Calculated properties

formula & symmetry & case & functional & remark & result & observed \\
\hline
Rb4MgZnO4 & I222 & - & G₀W₀@r²SCAN & - & smallest direct quasiparticle gap from G0W0 on top of r2SCAN 4.86 eV; minimum direct gap minus fundamental gap from G0W0 on top of r2SCAN 0.12 eV & - \\
Hf3TaC4 & No. 166 & - & GGA-PBEsol & - & ratio of the largest to the smallest principal resistivity 1.07; e-ph-limited resistivity at room temperature, minimised over current direction 18.14 μΩ·cm; square-wire resistivity ρ (w = 8 nm, T = 300 K) 39.7 μΩ·cm & - \\
ordered Na0.5Li2.5Sn & No. 166 & - & r²SCAN & - & net spin moment 0.00 Bohr magnetons per atom & - \\
LuAuSi & P-6m2 & - & HSE06, intrinsic part, bands filled at 300 K & - & spin Hall conductivity (HSE06) 39 ħ/e S/cm; collinear spin Hall conductivity from HSE06 with spins parallel to the spin current 22 ħ/e S/cm & - \\
La3CuGeS7 & No. 173 & - & r²SCAN, of the electrons alone, at long wavelengths & - & refractive index n 2.591; birefringence 0.049 & - \\
Au3NbTe4 & Fmm2 & - & HSE & - & calculated energy gap 0.90 eV & - \\
LuYSc2O6 & Pmn21 & - & r²SCAN & - & elastic shear modulus 89 GPa; elastic modulus 230 GPa & - \\
YMgCdIn & No. 216 & - & phonons alone in r²SCAN, at 300 K & - & electronic mean free path ℓ at room temperature calculated with r²SCAN 12.1 nm & - \\
PbSb2S4 & No. 166 & - & r²SCAN & - & formation energy -0.34 eV per atom & - \\
layered Li2MnO3 & - & - & r²SCAN & - & formation energy -2.25 eV per atom & formation enthalpy = -1230 kJ/mol, or -2.13 eV/atom (powder, quoted experimental value) \\
Cu2SbS4 & No. 164 & - & isotropic Eliashberg theory in PBEsol & - & superconducting critical temperature Tc from the isotropic Eliashberg equations 1.1 K & - \\
ZnAlPS & R3m & - & DD-r²SCANH with spin-orbit coupling & - & energy by which the lowest direct gap exceeds the band gap with the DD-r2SCANH functional 0.02 eV & - \\
LiSmMnO4 & No. 107 & - & r²SCAN & - & mean atomic volume 11.2 Å³ per atom & - \\
Na2LiF3 & No. 12 & - & r²SCAN, of the electrons alone & - & refractive index n 1.366; birefringence 0.000 & - \\
Ba2NCl & No. 166 & - & HSE & - & calculated energy gap 1.89 eV & - \\
ThFe2 & No. 227 & - & r²SCAN & - & maximum local magnetic moment 2.52 μB; magnetisation μ0M 0.84 T; absolute spin polarisation at the Fermi level 27 %; lowest energy among non-FM spin configurations, referenced to FM 10 meV per magnetic atom & - \\
YPtAl & No. 189 & - & r²SCAN & - & volumetric mass density 8.76 g/cc; formation energy with respect to competing phases 33 meV/atom; atomisation energy per atom 5.67 eV per atom; density of states at the Fermi energy 0.65 per eV per atom & - \\
RbBeP & No. 194 & - & r²SCAN+rVV10 & - & net spin moment 0.00 Bohr magnetons per atom & - \\
Li3DyCuAg3 & No. 99 & - & r²SCAN & 4f moments left out & net spin moment 0.00 Bohr magnetons per atom & - \\
Hg2CdBr2F4 & No. 164 & - & r²SCAN+D4 & - & formation energy -1.48 eV per atom & - \\
RbK2F7 & No. 12 & - & r²SCAN+rVV10 & without LO-TO splitting & highest Γ-point phonon frequency 511 1/cm & - \\
CaCuGa3 & No. 107 & - & r²SCAN & - & highest zone-centre vibrational wavenumber excluding the longitudinal-optical (LO) shift 233 1/cm; lowest optic-mode frequency ω_opt,min 92 1/cm; frequency of Ca vibrating in phase with its periodic images 152 1/cm & - \\
Ba4TlSn3 & No. 25 & - & r²SCAN & - & volumetric mass density 5.68 g/cc; formation energy with respect to competing phases 4 meV/atom; atomisation energy per atom 3.27 eV per atom; density of states at the Fermi energy 0.44 per eV per atom & - \\
BiSeI & C2/m & - & HSE & - & calculated energy gap 1.87 eV & BiSeI (Pnma): optical gap = 1.28 eV (optical absorption) \\
ordered ZrSe1.5S0.5 & No. 166 & - & r²SCAN & - & ε∞ (r2SCAN) 10.28 & - \\
Na3Ba5Ir & No. 107 & - & GGA-PBEsol & - & formation energy -0.06 eV per atom & - \\
MgPtAl2 & Cmcm & - & r²SCAN & - & solar absorptance of a flat surface 33 %; plasmonic quality factor −ε1/ε2 at 532 nm 0.10; reflectivity at 532 nm 51 %; light transmittance τv of a layer of thickness 10 nm under daylight illumination 39 %; difference in reflectivity between polarization directions at a wavelength of 532 nm 16 points & - \\
TiSe3 & No. 59 & temperature: 600, doping: 21 & a relaxation time of 10 fs in r²SCAN with spin-orbit coupling & - & (S²σ)_max for electron doping (CRTA, τ = 10 fs, T = 600 K) 102.3 μW/(cm K²); p-type PF_max (600 K, τ = 10 fs) 19.3 μW/(cm K²) & - \\
K2NbO3(OH) & No. 4 & - & r²SCAN & - & formation energy -2.30 eV per atom & - \\
Ti2Nb2Hg & No. 139 & - & anisotropic Eliashberg theory in PBEsol & - & superconducting transition temperature from anisotropic Eliashberg theory 1.6 K & - \\
ZrRhBi & No. 216 & - & r²SCAN & - & DOS effective mass of electrons mde 3.69 m_0; lightest-direction me* (r2SCAN) 1.31 m_0; electron effective mass in the heaviest direction 1.31 m_0; splitting between the lowest and next conduction bands at the conduction band minimum 0.36 eV; valence-band DOS effective mass 1.59 m_0; mh* along the lightest direction 0.53 m_0 & - \\
La5Mg & No. 65 & - & isotropic Eliashberg theory in PBEsol & - & superconducting critical temperature Tc from the isotropic Eliashberg equations 7.7 K & - \\